First-principles data

DFT-PBEsol predicts that tetragonal Hf₂Ru [I4/mmm] (constrained to the Ti₂Ru lattice) has a calculated band gap of 0.0 eV.

DFT-PBEsol gives orthorhombic Mg₃Se₄Zn [Amm2] (biaxial ε_∥ = -2%, (010) plane) (remark: without LO-TO splitting) a highest phonon wavenumber at q = 0 (without LO–TO splitting) of 319 cm-1.

Stillinger-Weber (force field) predicts that Cd2Hg2ZnSe5 [Cm] (+1.5% biaxial strain in the (001) plane) has a lowest zone-center optical phonon frequency (negative if imaginary) of 52.25 cm-1.

TASK predicts that monoclinic BaRb₂Se₄Th [P2/m] has an electron band mass of 1.36 m_e.

DFT-PBEsol predicts that AuInSTe [Cc] has an electron band mass of 0.26 m_e.

DFT (LDA) predicts that monoclinic CdI₄Ta [C2/m] (remark: doubtful: it includes the strain energy of another functional's geometry) has a heat of formation of -0.6 eV/atom.

DFT-r2SCAN gives tetragonal NiRh₅ [P4/mmm] (under an applied pressure of 4 GPa) a lowest zone-center optical phonon frequency (negative if imaginary) of 101.3 cm-1.

DFT-PBEsol gives hexagonal B₆HfTi₂ [P6/mmm] a heat of formation of -1.1 eV/atom.

PET-OMat-S (machine-learned potential) predicts that hexagonal TeZr₂ [P6₃/mmc] (remark: without LO-TO splitting) has a highest phonon wavenumber at q = 0 (without LO–TO splitting) of 240 cm-1.

DFT-r2SCAN predicts that tetragonal MoZn₈ [I4/mmm] has a N(E) within ~0.2 eV of E_F of 0.347 states/eV per atom.

DFT-r2SCAN gives NiTiAl2 [P3m1] a cell volume per atom of 14 A^3/atom.

r2SCAN+rVV10 predicts that Si3Ge2Sn [I-4m2] (at 1 GPa) has a cell volume per atom of 23 A^3/atom.

DFT-PBEsol predicts that Hf2NbRu2Cu [P4mm] has a ν_VRH of 0.331, a v_L (polycrystal) of 4.934 km s⁻¹, a transverse wave speed c_T in a polycrystalline solid of 2.482 km s⁻¹ and a θ_D^el of 328.7 K.

When Si0.4Ge0.6 (alloy, amorphous) is measured, the optical gap is 1.41 eV (film, hydrogenated alloy). CAM-B3LYP gives rhombohedral Ge₃Si₂ [R3̄m] (ε_biax = +4.5% in the (0001) plane, all other strains zero) a calculated band gap of 2.8 eV.

MS2 gives BaFe2P2 [I4/mmm] a N(E) within ~0.4 eV of E_F of 0.582 states/eV per atom.

DFT-HSE06 gives monoclinic Na₂S₄SnZr [P2/m] a cell volume per atom of 22 A^3/atom.

DFT-PBEsol gives rhombohedral silver(I) iodate [R3m] (remark: without LO-TO splitting) a highest phonon wavenumber at q = 0 (without LO–TO splitting) of 692 cm-1.

Experiment gives SrTaNO2 (tetragonal perovskite, I4/mcm) a band gap of 2.1 eV (powder, diffuse reflectance). DFT-r2SCAN predicts that SrTaNO2 [P4mm] has a calculated band gap of 1.7 eV.

SCAN+rVV10 gives trigonal CsIO₆Pb [P312] (under an applied pressure of 20 GPa) a calculated band gap of 1.4 eV.

DFT-PBEsol gives hexagonal C₂GaNb₄P [P6̄m2] a cell volume per atom of 14 A^3/atom.

DFT-HSE06 gives orthorhombic Cd₄S₂SeTe [Amm2] a heat of formation of -0.7 eV/atom.

PET-OMat-S (machine-learned potential) predicts that tetragonal IrNb₃Pd₂ [P4/mmm] has a Voigt–Reuss–Hill shear modulus of 85.95 GPa, a Young's modulus (Voigt–Reuss–Hill average) of 225.0 GPa, an elastic constant C11 of 373.6 GPa, an elastic constant C12 of 78.70 GPa, an elastic constant C13 of 132.2 GPa and an elastic constant C33 of 331.7 GPa.

DFT-PBEsol predicts that NaCuC2 [P4/mmm] (+2% biaxial strain in the (110) plane, other dimensions held) has a ΔE vs. the undeformed cell of 10.14 meV per atom and an average in-plane stress (tensile positive) of 4.526 GPa.

DFT-PBEsol predicts that monoclinic AsAuKRb [P2₁/m] (biaxial ε_∥ = -0.75%, (010) plane) has a ΔE vs. the undeformed cell of 0.498 meV per atom and an average in-plane stress (tensile positive) of -0.346 GPa.